| Formula | Symmetry | Theory | Cell volume per atom [Å³/atom] | observed |
|---|---|---|---|---|
| sodium lutetium sulfide (NaLuS2) | No. 166 | PET-OMat-S (machine-learned potential) | 22 | volume 21.69 Å³/atom (300 K, diffraction) |